{"formula": "RhAg4", "sg": "I4/m", "case": "uniaxial strain ∥ [001]: +1.2%", "xc": "MS0", "cell volume per atom [Å3/atom]": 16.2}
{"formula": "caesium zirconium chloride (Cs2ZrCl6)", "sg": "P-3m1", "case": "uniaxial strain ∥ [1-100]: +1%", "observed": "unstrained Cs2ZrCl6 (Fm-3m): volume = 31.31 Å³/atom (diffraction)", "xc": "HSE12+SOC", "cell volume per atom [Å3/atom]": 32.9}